Computed values

Task: estimate the HSE06 result for rhombohedral F₆SrV (No. 166) (+1% biaxial strain in the (11-20) plane) (remark: doubtful: the cells may differ in a second way, such as a distortion that only some of them made, so their differences needn't come from the stated change).
Answer: calculated bandgap energy 3.28 eV

Q: What does SCAN0 give for InGaN2 (P-4m2) (+1% biaxial strain in the (100) plane)?
A: The calculated lowest direct bandgap is 2.098 eV.
In the lab, In0.5Ga0.5N (alloy, wurtzite, P63mc) shows a band gap of 1.75 eV (film, 295 K, optical absorption).

Task: estimate the r2SCAN result for tetragonal Au₂Ti (No. 139) (+2.4% uniaxial strain along [100]).
Answer: net magnetization 0.18 μB/atom

Task: estimate the GAM result for chalcopyrite AgInSe₂ (No. 122) (-4.5% uniaxial strain along [110], other dimensions held).
Answer: frequency of the lowest Γ-point optical mode (negative values denote imaginary frequencies) 26.60 cm⁻¹

Q: What does LDA give for orthorhombic GeSiWZr (No. 25)?
A: The calculated bandgap energy is 0.00 eV.

Task: estimate the HSE06 result for LiFeSeS (I212121) (remark: not the ground state; doubtful).
Answer: average volume per atom 19.4 Å³ per atom

Task: estimate the HSE06 result for triclinic K₄P₂PdS₈ (No. 2).
Answer: a-axis length 6.494 angstrom, b-axis lattice constant 7.006 angstrom, cell parameter along the c axis 9.177 angstrom, volumetric mass density 2.339 g/cc and nearest-neighbor distance averaged over all atoms 2.364 angstrom
When it is measured, a = 6.38, b = 6.897, c = 8.999 Å (on the paper's own axes).

Q: What does LDA give for trigonal CrMo₂S₂Se₄ (No. 156) (remark: not the ground state; doubtful)?
A: The heat of formation is -0.77 eV per atom.

Q: What does HSE06 give for triclinic As₂SSe₅Sn₃ (No. 1)?
A: The ΔH_mix relative to Sn₃As₂S₆ (P-3) and Sn₃As₂Se₆ (P-3) is 0.836 meV atom⁻¹.

Task: estimate the PET-MAD-S 1.6 (machine-learned potential) result for Ba2Ca2SbTe2Cl (I4/mmm).
Answer: stiffness matrix element C44 12.45 GPa, highest phonon frequency at q = 0 for the cell used in the calculation 160.8 cm⁻¹, Hill-averaged Poisson ratio 0.245, polycrystalline longitudinal elastic wave velocity v_l 3.607 km s⁻¹, shear sound speed (polycrystalline) 2.097 km s⁻¹ and θ_D^el 206.4 K

Task: estimate the OFR2 result for tetragonal SbYZr (No. 129).
Answer: average volume per atom 24.9 Å³ per atom

Q: What does PET-MAD-S 1.6 (machine-learned potential) give for rhombohedral OTa (No. 166)?
A: The frequency of the lowest Γ-point optical mode (negative values denote imaginary frequencies) is 171.7 cm⁻¹.

Q: What does PET-OMat-S (machine-learned potential) give for tetragonal GeSn₃Ti₄Y₄ (No. 107)?
A: The bulk modulus is 75 GPa.

Q: What does HSE06+BSE give for YAlN2 (P3m1)?
A: The RI at 589 nm (incl. excitons) is 2.580.

Task: estimate the LDA result for rhombohedral CdHg₄S₃Te₂ (No. 160) (remark: doubtful: it includes the strain energy of another functional's geometry).
Answer: heat of formation -0.19 eV per atom

Task: estimate the PBEsol result for monoclinic AgLiP₂ (No. 12) (remark: without LO-TO splitting).
Answer: ω_max(Γ) 480 cm⁻¹

Task: estimate the LDA result for HfRu2B2 (I4/mmm).
Answer: calculated bandgap energy 0.00 eV

Task: estimate the PET-MAD-S 1.6 (machine-learned potential) result for TiTaMoAl (Pmmm).
Answer: average volume per atom 16.2 Å³ per atom

Q: What does PBEsol give for BaFI (P-6m2)?
A: The frequency of the lowest Γ-point optical mode (negative values denote imaginary frequencies) is 73.53 cm⁻¹, the mean phonon thermal conductivity κ_ph at a temperature of 300 K is 2.366 W/(m·K), the lattice thermal conductivity perpendicular to the c axis at room temperature is 2.632 W/(m·K), the c-axis component of the lattice thermal conductivity tensor at room temperature is 1.834 W/(m·K) and the average lattice thermal conductivity of the isotopically pure crystal at room temperature is 2.371 W/(m·K).

Task: estimate the HSE06 result for monoclinic C₃GeSi₃Sn₅ (No. 8).
Answer: heat of formation 0.66 eV per atom

Task: estimate the LDA result for ZrCoNi4 (F-43m) (at 2.5 GPa).
Answer: net magnetization 0.38 μB/atom

Q: What does PBEsol give for Cs2SrCd2S4 (C2/m)?
A: The heat of formation is -1.23 eV per atom.

Q: What does HSE06 give for tetragonal Al₂AuNb (No. 123) (+2% biaxial strain in the (100) plane)?
A: The average volume per atom is 16.4 Å³ per atom.

Q: What does r2SCAN+rVV10 give for monoclinic CCdN₂ (No. 12)?
A: The highest phonon frequency at q = 0 for the cell used in the calculation is 2047 cm⁻¹.